Calculated properties

- Fe3CoB4 (space group Pm), -2% uniaxial strain along [001]: PBE longest distance from B to its first shell of neighbours 1.816 Å, mean transverse strain 0.655 %
- Ga2NP (space group R3m), at 6 GPa: BLYP volume 16.2 Å³/atom
- Sr2ZrRuO6 (space group I4/m), -3% biaxial strain in the (001) plane: PBEsol (remark: doubtful: the average over energy may be far from the value at the Fermi level itself, and can even change the other way) density of states within about 0.2 eV of the Fermi level 0.274 states/eV per atom
- LaPrCl6 (space group P-6), +1.6% biaxial strain in the (0001) plane: PBEsol magnetic moment 0.25 μB/atom
- TlGaSSe (space group R3m): r2SCAN calculated smallest direct gap 1.280 eV
- Mn5Si3-type pentaniobium trisilicide, at 2 GPa: PET-OMAD-S (machine-learned potential) volume 15.8 Å³/atom [measured: Nb5Si3 (I4/mcm) at ambient pressure: volume = 15.91 Å³/atom (diffraction)]
- chalcopyrite lithium indium diselenide: PBEsol volume 25.9 Å³/atom
- Ni4GeSi3 (space group R3), +2.4% uniaxial strain along [1-100], other dimensions held: LDA density of states within about 0.2 eV of the Fermi level 0.344 states/eV per atom, energy relative to the unstrained cell 5.362 meV/atom, uniaxial stress, positive in tension 6.156 GPa
- antiperovskite Ca3PbO, at 1 GPa: PW91 (remark: doubtful) shear modulus (Hill average) 44.17 GPa, Young's modulus (Hill average) 106.0 GPa, elastic constant C11 104.0 GPa, elastic constant C12 36.20 GPa, elastic constant C44 52.74 GPa, Poisson's ratio (Hill average) 0.200
- Ba2FeSnO6 (space group Fm-3m): PET-OMat-S (machine-learned potential) volume 14.1 Å³/atom
- Au4GaPb (space group R3): WC (remark: doubtful: it includes the strain energy of another functional's geometry) formation energy 0.01 eV/atom
- ScBN2 (space group R3m): PET-OMAD-S (machine-learned potential) formation energy -0.80 eV/atom
- Ce2SnPbO6 (space group R3): PBEsol lattice constant a 6.179 Å, lattice constant c 14.81 Å, density 7.142 g/cm³, mean distance to the nearest neighbour 2.237 Å
- Ta2NbWC4 (space group R3m): PET-MAD-S 1.6 (machine-learned potential) shear modulus (Hill average) 143.8 GPa, Young's modulus (Hill average) 368.4 GPa, elastic constant C11 459.6 GPa, elastic constant C12 165.7 GPa, elastic constant C13 214.0 GPa, elastic constant C33 414.6 GPa
- Y3C2Br (space group P-3m1), -0.75% biaxial strain in the (0001) plane: LDA volume 18.3 Å³/atom
- BaHfO2F2 (space group R3m): HSE06@PBE calculated band gap 6.39 eV